Simulation summary

CuZr2Sb3 (P-4m2) by MN12-L => density of states within about 0.2 eV of the Fermi level 0.492 states/eV per atom
Y2IrNi3 (R-3m) by HISS => calculated band gap 0.00 eV
SrMgGaAl2 (Imm2) by DFT-PBEsol => density of states within about 0.2 eV of the Fermi level 0.273 states/eV per atom, shear modulus (Hill average) 40.50 GPa, Young's modulus (Hill average) 96.61 GPa, Drude plasma energy (mean over directions) 4.227 eV, resistivity times mean free path, ρλ (mean over directions) 20.98 10⁻¹⁶ Ω m², Poisson's ratio (Hill average) 0.193
cubic Ba2BiTaO6 by evGW@r2SCAN => calculated smallest direct gap 4.367 eV; vs experiment: Ba2BiTaO6 (R-3): band gap 3.2 eV (film, 40 nm, optical absorption)
K2PtS2 (Cmc21), at 3 GPa by DFT-r2SCAN => volume 23.2 Å³/atom; vs experiment: K2PtS2 (Immm) at ambient pressure: volume 23.82 Å³/atom (diffraction)
ordered In0.5Ga0.5P (R3m) by DFT-HSE06 => volume 23.0 Å³/atom
chalcopyrite copper indium diselenide (I-42d), at 4 GPa by DFT-HSE06 => calculated smallest direct gap 0.896 eV; vs experiment: CuInSe2 (chalcopyrite, I-42d) at ambient pressure: band gap 1.0 eV (direct)
BaFe2PAs (I4mm), under uniaxial strain of -1.5% in the [100] direction by DFT-r2SCAN => lowest optical phonon at the zone centre (negative if imaginary) 95.68 cm⁻¹
Zn4TeSe3 (Cm) by DFT-PBEsol (remark: doubtful) => static permittivity 9.5
Pd5PtCu2 (I4/mmm) by DFT-r2SCAN => density of states within about 0.4 eV of the Fermi level 0.902 states/eV per atom, highest zone-centre vibration of the computed cell 257.3 cm⁻¹, energy of mixing from Pd3Cu and Pt3Cu in the Pm-3m structure -5.752 meV/atom
hexagonal lanthanum oxide by DFT-HSE06 => calculated band gap 5.31 eV; vs experiment: band gap 5.4 eV (single crystal, optical absorption edge)
Hf5BN4 (I4/m) by r2SCAN+rVV10+SOC => density of states within about 0.2 eV of the Fermi level 0.242 states/eV per atom
CaAuAl (P4/nmm) by AM05 => density of states within about 0.2 eV of the Fermi level 0.500 states/eV per atom
Pd3Ge (Pm-3m), fixed Pd3Sn cell by DFT-r2SCAN (remark: without LO-TO splitting) => top optical phonon 180 cm-1
HfZr2Cu (P4/mmm) by DFT-PBEsol => bulk modulus 116 GPa
Zr3S4Te2 (P-3m1), under biaxial strain of -0.5% in the (0001) plane by DFT (LDA) => volume 23.2 Å³/atom